Computed values

AuSr₂Sb (space group Fm-3m, no. 225) by HSE06 → theoretical smallest direct band-gap energy E_g,dir 0.98 eV
Li₂BeSiO₄ (lithium beryllium silicate) (space group Pc, no. 7) by r2SCAN → lattice contribution to the thermal conductivity along a at room temperature (Boltzmann transport, r2SCAN functional) 27.87 W/mK, lattice thermal conductivity along the b axis at room temperature (BTE, r2SCAN) 25.61 W/mK, κ_L along c at room temperature (r2SCAN-BTE) 28.16 W/mK, phonon MFP at 50% of cumulative κ_L at room temperature from the Boltzmann transport equation with r2SCAN 81.1 nm, directionally averaged lattice thermal conductivity κ_l at room temperature for a monoisotopic composition (Peierls–Boltzmann equation, r2SCAN) 27.67 W/mK, four-phonon contribution to the total scattering rate of heat-carrying phonons at room temperature (BTE, r2SCAN) 4.0 %
Mn3Fe3Ga2 (space group P-6m2) by r2SCAN → largest atomic magnetic moment 3.53 μB, saturation magnetisation μ_0M_s 2.02 T, modulus of the electron spin polarization P(E_F) 37 %, energy by which FM order is favored over the best competing order 25 meV per magnetic atom
Dy (space group P63/mmc) by optB86b-vdW → formation energy 0.0 eV per atom
NbZr₂C₃ (space group P-3m1, no. 164) by r2SCAN → formation energy -0.9 eV per atom
In₅La₃O₁₂ (space group Ia-3d, no. 230) by r2SCANh → high-frequency dielectric constant 3.99, lowest optical phonon frequency ω_opt(Γ) 69 cm-1, highest phonon frequency at Γ with the non-analytical term correction 669 cm-1
NdSbTe (space group P4/nmm, no. 129) by r2SCAN+rVV10 (remark: 4f moments left out) → magnetic moment per atom 0.0 μB/atom
RhDySi (space group Pnma, no. 62) by r2SCAN → formation energy -1.1 eV per atom
PbTi2O6 (space group C2/m), (001) surface by r2SCAN → surface energy σ 1.0 J/m²
Cs₂SiAs₂ (space group Ibam, no. 72) by HSE06 → theoretical smallest direct band-gap energy E_g,dir 2.11 eV
RuMnGe (space group C2/m, no. 12) by r2SCAN → formation energy -0.3 eV per atom
CsSbS₂ (space group P2₁/c, no. 14) by r2SCAN+rVV10 → volume per atom 32 Å³/atom [lab value: volume 32.64 Å³/atom (diffraction)]